First-principles data

crystal; space group; case; experimental value; method; remark; volume [Å³ per atom]
Cd₆Ni; R3̄, rhombohedral; -; -; PBEsol; -; 18.5
Ti3Sn; Pm-3m; -; -; LDA; -; 16.8
Hg8SSe7; P3m1; -; -; Stillinger-Weber (force field); -; 27.7
MnAl6Si2; P-62m; -; -; LDA; -; 14.7
In₄AlAs₂Sb₃; Imm2, orthorhombic; -; -; SOGGA; -; 30.5
Fe₃MnSi₄; R3, rhombohedral; -; -; HSE06; doubtful; 12.1
Nb₃Mo₃PbGe; R3, rhombohedral; -; -; r²SCAN; -; 17.0
Hg4Zn4Se7Te; P3m1; -; -; Stillinger-Weber (force field); -; 25.8
Zn₂TiO₄; P4₃22, tetragonal; under biaxial strain of -1.5% in the (001) plane; unstrained Zn2TiO4 (P4322): volume = 10.81 Å³/atom (diffraction); HSE06; -; 10.7
Ba2AgLiTe2F2; P-4m2; -; -; SevenNet-l3i5 (machine-learned potential); -; 25.6
GaScB₆N₈; Pmm2, orthorhombic; 1 GPa; -; rev-vdW-DF2; -; 9.7
C₈H₄F₂O₂; C2/c, monoclinic; -; -; LDA; doubtful: it relaxed to a cell whose proportions differ from the given one's by over 8%; 10.2
Hf2VS6; R-3; at 2 GPa; -; r²SCAN+D3(BJ); -; 19.6
CePt₂Zn₃; P6/mmm, hexagonal; under biaxial strain of -1% in the (0001) plane; -; r²SCAN; -; 17.3
Sc₅RuPd₄; P4/mmm, tetragonal; -; -; HSE06; -; 17.6
Fe₅Pt₄Ni₄; I4/m, tetragonal; 2 GPa; -; EAM (force field); -; 11.7
Rb₂Na₃Br₅; C2/m, monoclinic; [001] axis strained uniaxially by +0.5%; -; r²SCAN; -; 32.6
Lu2NiAl4Si2; I4/mmm; -; -; r²SCAN; -; 17.2
CaS2C2O6F6; R-3; -; -; rev-vdW-DF2; -; 14.8
Ba2CoPO6; Fm-3m; spins ferromagnetic; -; r²SCAN; -; 11.7
BaSiO3; P212121; -1.2% biaxial strain in the (001) plane; -; PET-OMAD-S (machine-learned potential); -; 15.7
HfTiSnS₆; R3̄, rhombohedral; [112̄0] axis strained uniaxially by +1.5%; -; r²SCAN+D3(BJ); -; 21.8
C₂H₆Mg; P2₁/c, monoclinic; -; -; rVV10; -; 8.5
Zr₂Ni₄ZnAl; P3̄m1, trigonal; -; -; r²SCAN; -; 14.4